- SiNF(010) slab [Pca2₁]: r2SCAN meta-GGA surface formation energy 0.06 J m-2
- Cr₂SnTe₅ [P6₃/mmc]: r²SCAN+rVV10 net magnetic moment μ 0.00 Bohr magnetons per atom
- SrCaAu₂As₂ [Pmma]: r2SCAN meta-GGA atomic volume 23.6 Å³/atom
- CsFe₃Mo₂O₁₁ [P321]: r²SCAN+U net magnetic moment μ 0.00 Bohr magnetons per atom
- Nb₅Si₃ [I4/mcm]: r2SCAN meta-GGA atomic volume 16.1 Å³/atom; vs measured: volume 16.03 Å³/atom (diffraction)
- Fe3Rh [Fm-3m]: r2SCAN meta-GGA elastic shear modulus 87 GPa, modulus of elasticity 230 GPa
- MnNbN [P4/nmm]: the RPA on the rivals' mixture (on r²SCAN's orbitals) ΔE_RPA relative to the competing phase mixture 77 meV per atom
- MnFeC [P6₃mc]: DFT (PBEsol) calculated density 8.00 g/cm3, formation energy ΔE_cp relative to the most competing phases 73 meV per atom, D(E_F) 0.76 per eV per atom
- NiAs-type MgTe(112̄0) slab: r²SCAN+rVV10 surface formation energy 0.58 J m-2
- Mo3GaC2 [P-6m2]: r2SCAN meta-GGA formation energy per atom -0.09 eV atom⁻¹
- La₂PtGe₂ [I4₁md]: r2SCAN meta-GGA maximum local moment m_max 0.09 μB, J_s 0.02 T, Fermi-level spin polarization magnitude 10 %
- V₁₂Cu₃Ga₄AlN₄ [R3]: r2SCAN meta-GGA atomic volume 11.5 Å³/atom
- Y₆Co₃Ni [Cm]: r2SCAN meta-GGA maximum local moment m_max 1.40 μB, J_s 0.00 T, Fermi-level spin polarization magnitude 0.00 %, E(lowest non-FM order) − E(FM) -30 meV per magnetic atom
- Sb₂B₃N₃Te₃ [P321]: r²SCAN+rVV10 atomic volume 21.1 Å³/atom
- SrZr₃CS₅ [C2/m]: r2SCAN meta-GGA formation energy per atom -1.75 eV atom⁻¹
- Cd₂Zn₃O₅ [Pmn2₁]: r2SCAN meta-GGA atomic volume 12.3 Å³/atom